We ran PET-OMat-S (machine-learned potential) on a sheet of NbS$_{3}$SeW (ε$_{yy}$ = +1.5%, other strain components zero, y in-plane and ⊥ shortest lattice vector) and found that its energy relative to the unstrained cell is 2.221 meV/atom and its uniaxial stress, positive in tension is 1.501 N/m.

When GeIr$_{2}$Ni$_{2}$Si$_{3}$ (space group Pm) is calculated with DFT-PBEsol, the volume is 13.5 Å³ per atom.

We ran CHGNet 0.3.0 (machine-learned potential) on Li2TaSbO6 (space group R-3) and found that its shear modulus (Hill average) is 75.19 GPa, its Young's modulus (Hill average) is 187.6 GPa, its elastic constant C11 is 214.2 GPa, its elastic constant C12 is 50.15 GPa, its elastic constant C13 is 92.55 GPa and its elastic constant C33 is 222.1 GPa.

We ran DFT-PBE on C$_{2}$Co$_{13}$Er$_{2}$Tb (space group P6/mmm) and found that its volume is 12.5 Å³ per atom.

Experiment gives C2Cs2Pt (P-3m1) a volume of 28.71 Å³/atom (diffraction). We ran SCAN on C$_{2}$Cs$_{2}$Pt (space group P$\bar{3}$m1) and found that its volume is 28.9 Å³ per atom.

When FLi$_{2}$ (space group P$\bar{3}$m1) (+1.6% strain applied along the [11$\bar{2}$0] axis) is calculated with optB88-vdW, the calculated band gap is 0.00 eV.

When CoSi (space group P63/mmc) (started as wurtzite) is calculated with DFT-PBE, the density of states within about 0.2 eV of the Fermi level is 0.874 states/eV per atom and the energy relative to the P213 structure is 689.2 meV/atom.

As measured, unstrained AlPO4 (P3121) has a volume of 12.89 Å³/atom (diffraction). When AlPO4 (space group I-4) (+2.4% uniaxial strain along [110]) is calculated with MACE-MPA-0 (machine-learned potential), the volume is 16.7 Å³ per atom.

Measurements on Ge2N2O (Cmc21) find a volume of 13.68 Å³/atom (diffraction). We ran SevenNet-0 (machine-learned potential) on Ge2N2O (space group Cmc21) and found that its volume is 14.3 Å³ per atom.

In experiments on YAs (Fm-3m), the density is 5.59 g/cm³ (298 K) and a = 5.796 Å (NaCl structure). We ran DFT-r2SCAN on NaCl-type yttrium arsenide and found that its density is 5.506 g/cm³, its mean distance to the nearest neighbour is 2.912 Å, its lattice constant a is 5.825 Å and its mean distance from the As site to its 6 nearest neighbours is 2.912 Å.

We ran Stillinger-Weber (force field) on Cd2HgZn3Te6 (space group P3m1) (P3m1 order with 20% unlike pairs) and found that its volume is 31.0 Å³ per atom.

We ran DFT-PBEsol on Sr2CuWO6 (space group Fm-3m) and found that its energy of formation is -2.33 eV per atom.

When HfZr2NbO8 (space group P-4m2) is calculated with PET-OMat-S (machine-learned potential), the lowest optical phonon at the zone centre (negative if imaginary) is 14.51 cm⁻¹.

We ran PET-OMat-S (machine-learned potential) on Ni$_{5}$SiZn$_{4}$ (space group P4/mmm) and found that its volume is 11.9 Å³ per atom.

When CGeSiSn (space group P3m1) is calculated with DFT (LDA), the volume is 18.1 Å³ per atom.

Experimentally, RuGe (P213) has a band gap of 0.15 eV (B20 cubic, ceramic, electrical resistivity). When B20 RuGe (space group P213) is calculated with rev-vdW-DF2 (remark: doubtful: the gap is so narrow that the bands may be crossed or inverted), the calculated band gap is 0.12 eV.